CuAu-ordered Al0.5Ga0.5N in P-4m2, #115 was studied in PW91, where its volume equals 11 Å3/atom.
Within r2SCAN+rVV10, ordered Cd0.8Hg0.2Se in I-4m2, #119 ((100) in-plane biaxial strain of +2%) is found to have a calculated Eg (direct) of 0.424 eV.
Within MACE-MPA-0 (machine-learned potential), ordered PbS0.5Se0.5 in R-3m, #166 ([0001] axis strained uniaxially by +4.5%) is found to have a volume of 29 Å3/atom.
Within PBE+D3, Pb3ZnTe4 (lead zinc telluride) in R-3m, #166 (at a pressure of 6 GPa) is found to have a calculated bandgap energy of 0.0 eV.
Within PET-OMAD-S (machine-learned potential), W2CAl in R-3m, #166 is found to have an elastic stiffness coefficient c11 of 209.8 GPa, an elastic stiffness coefficient c12 of 195.1 GPa, an elastic stiffness coefficient c13 of 183.9 GPa, an elastic stiffness coefficient c33 of 396.1 GPa and an elastic stiffness coefficient c44 of 0.06 GPa.
In2PCl in P-6m2 was studied in DFT-HSE06, where its calculated Eg (direct) equals 1.208 eV.
Within SevenNet-0 (machine-learned potential), HfWTi2O8 (hafnium tungsten titanium oxide) in Pm, #6 ([100] axis strained uniaxially by -3%) is found to have a volume of 12 Å3/atom.
SnPb9Si6 in P3m1 was studied in DFT-PBE, where its mass density equals 6.765 g/cc, its average nearest-neighbor distance equals 2.752 Å, its length of lattice vector a equals 4.313 Å, its c-axis length equals 32.78 Å and its Pb-site bond length averaged over the 4 nearest neighbours equals 2.939 Å.
Within DFT-PBEsol, the Al-Cu compound Al2Cu in P-3m1, #164 ((0001) in-plane biaxial strain of +2%) is found to have a DOS within ~0.2 eV of EF of 0.238 states/eV per atom and a direction-averaged in-plane stress σip (positive for tension) of 3.654 GPa.
Experiment gives unstrained HfTa (alloy, Im-3m) a Debye temperature of 146.5 K (calorimetric, T^3 term of low-temperature heat capacity). the Hf-Ta compound HfTa in Cmmm, #65 (constrained to the TiTa lattice) was studied in DFT-PBEsol, where its speed of sound (shear waves, polycrystal) equals 1.778 km/s and its elastic Debye temperature θD equals 232.5 K.
When CdTe (P63mc) is measured, the band gap is 1.47 eV (film, UV-Vis absorption). wurtzite CdTe in P63mc (+2% biaxial strain in the (11-20) plane) was studied in DFT-PBE, where its calculated bandgap energy equals 0.7 eV.
Within DFT-PBEsol, LuAlO3 (lutetium aluminum oxide) in R3c, #161 is found to have an electron band mass of 0.38 m_0.
RuOS in Pmn21 (+0.8% biaxial strain in the (001) plane) was studied in DFT-PBEsol, where its largest Ru–ligand distance in the first coordination shell equals 2.274 Å and its strain perpendicular to the (001) plane equals -0.710 %.
Within SevenNet-l3i5 (machine-learned potential), Pb7S6Se in R3m, #160 is found to have a volume of 37 Å3/atom.
Within DFT-PBEsol, Cu8SeS4Te3 in Cmm2, #35 is found to have a formation energy per atom of 0.1 eV atom⁻¹.
Li2TaNbO6 (lithium tantalum niobium oxide) in R-3, #148 was studied in DFT-PBE, where its formation energy per atom equals -2.6 eV atom⁻¹.